Simulation summary

Calculations on Sc5PtAu4 (space group P4/mmm) with MACE-MPA-0 (machine-learned potential) yield an E_form of -0.89 eV atom⁻¹.
With GGA-PBEsol, we obtain for TlZnCl3 (001) (space group C2/m) (4.9 Å thick film) an E_vac − E_CBM of 2.79 eV.
With GGA-PBEsol, we obtain for the (10-10) surface of TeO3 (space group R-3c) (5.7 Å film) a calculated band gap of 0.95 eV. In the lab, bulk TeO3 (VF3-type rhombohedral (phase I, beta-TeO3), R-3c) shows a band gap of 3.25 eV (powder).
With r²SCAN, we obtain for substitutional platinum on the mercury site (Pt_Hg) in beta-HgS (space group F-43m) (1/16 substitution) a net spin magnetization integrated over the cell of 2.074 μB and a maximum site-projected spin moment of 0.808 μB.
With r²SCAN, we obtain for Mg2LaAs2 (space group P-3m1) a cell volume per atom of 24.1 Å³ per atom.
With r²SCAN, we obtain for Zr2Ta3Ir (10-10) (space group P6_3/mmc) (9.5 Å thick film) a mean nearest-neighbour distance of 2.791 Å, a distance between the top and bottom atomic planes of the slab of 7.884 Å and a shortest nearest-neighbor distance of 2.600 Å.
Calculations on Y2Al3Si2 (001) (space group C2/m) (6.4 Å thick film) with HSE yield a calculated band gap of 0.00 eV.
With LAK, we obtain for Hf4ZrAl (space group P-6) a N(E) within ~0.4 eV of E_F of 0.694 states/eV per atom.
With GGA-PBEsol, we obtain for Ag3In (space group P6_3/mmc) an E_form of -0.07 eV atom⁻¹.
With HSE, we obtain for the (100) surface of KMnF3 (space group P21/m) (8.8 Å film) (remark: not the ground state) a net magnetic moment μ of 1.00 μ_B/atom.
With vdW-DF2, we obtain for neutral copper in an interstitial position (Cu_i) in MgGa2HfO6 (space group R3) (40-site supercell) a calculated largest eigenvalue gap in the neighborhood of the Fermi level of 1.203 eV and a calculated energy gap between occupied and unoccupied states of 0.000 eV.
Calculations on the neutral silicon vacancy (V_Si) (site 2 of 2) in MoSi3C4 (space group Pmm2) (32-site supercell) with r²SCAN yield a N(E) within ~0.4 eV of E_F of 0.358 states/eV per atom.
With r²SCAN, we obtain for LaNi2GeN (100) (space group Cmcm) (7.3 Å thick film) a mean nearest-neighbour distance of 2.081 Å, a distance between the top and bottom atomic planes of the slab of 5.676 Å and a shortest nearest-neighbor distance of 1.753 Å.
Calculations on a neutral O interstitial in MgZnIn4O8 (space group R3m) (28-atom cell, from the pure elements) with r2SCAN+D3(BJ)-ATM yield a formation energy E_f of 1.60 eV.
Calculations on Sc2Zn3Al (space group P6_3/mmc) with MACE-MPA-0 (machine-learned potential) yield a bulk modulus B_0 of 77 GPa.
With SevenNet-0 (machine-learned potential), we obtain for substitutional calcium on the yttrium site (Ca_Y) in ThSi2-type YSi2 (1/10 substitution) a substitutional energy of 0.57 eV.